AgPtCuAl5 [P4mm, tetragonal] / DFT-r2SCAN / density ρ: 6.941 g/cm^3 / mean nearest-neighbour distance: 2.674 angstrom / unit-cell parameter a: 2.829 angstrom / length of lattice vector c: 14.99 angstrom / average nearest-neighbor distance at the 8-coordinate Ag site: 2.830 angstrom
C3H3N7S3 [P-1, triclinic] / DFT (LDA) (remark: doubtful: it includes the strain energy of another functional's geometry) / enthalpy of formation: 0.02 eV/atom
EuSi2 [I4_1/amd, tetragonal] / DFT-PBEsol / volume per atom: 19.6 Å^3/atom; vs observed: EuSi2 (P6/mmm): volume = 21.24 Å³/atom (diffraction)
LuBiAl2O6 [P4/mmm, tetragonal] / SevenNet-l3i5 (machine-learned potential) / wavenumber of the lowest-lying optical phonon at the Brillouin zone centre (negative if imaginary): -260.5 cm-1
Si5Ge6C [P3m1, trigonal] / DFT-r2SCAN / volume per atom: 19.9 Å^3/atom
AgCd2AlSe4 [P1], P1 order with 50% unlike pairs / DFT-r2SCAN / theoretical E_gap: 0.61 eV
VOBr3 [Aem2, orthorhombic] / r²SCAN+D3(BJ) (remark: doubtful) / hole effective mass (harmonic mean over directions): 1.914 m_0
RuAg2Cu3 [P3m1] / MACE-MPA-0 (machine-learned potential) / volume per atom: 14.4 Å^3/atom
RbKZnS [F-43m] / AM05+U / elastic constant C44: 9.19 GPa / ν (Hill average): 0.286 / vL (polycrystal): 3.015 km s⁻¹ / shear sound speed (polycrystalline): 1.649 km s⁻¹ / ΘD (elastic): 175.6 K
Mg2HfZrCo2Ga2 [P-4m2], on the lattice of Mg2HfZrRh2Ga2 / revTPSS / near-Fermi-level density of states (DOS, window half-width ≈ 0.2 eV): 0.529 states/eV per atom / spin polarization near the Fermi level: -24.56 % / largest local spin magnetic moment μ_spin: 1.345 μ_B
Ti4PbSiN2 [P-6m2, hexagonal] / DFT-PBEsol (remark: without LO-TO splitting) / top zone-centre optical mode: 589 cm-1
BeCu2I4 [I-42m, tetragonal] / DFT-r2SCAN / volume per atom: 29.7 Å^3/atom
Sn9Si2C [P3m1, trigonal], -0.8% axial strain in the [1-100] direction / DFT-r2SCAN / volume per atom: 29.1 Å^3/atom
GeSi7C2 [R3m, rhombohedral], (11-20) biaxial strain, ε = -1.5% / DFT-HSE06 / near-Fermi-level density of states (DOS, window half-width ≈ 0.2 eV): 0.026 states/eV per atom
Re3Se2Te4 [P-6m2] / DFT-HSE06 (remark: doubtful: it includes the strain energy of another functional's geometry) / enthalpy of formation: 0.06 eV/atom
MnNi2Al3 [P4/mmm, tetragonal] / LAK / near-Fermi-level density of states (DOS, window half-width ≈ 0.4 eV): 0.447 states/eV per atom / largest local spin magnetic moment μ_spin: 3.289 μ_B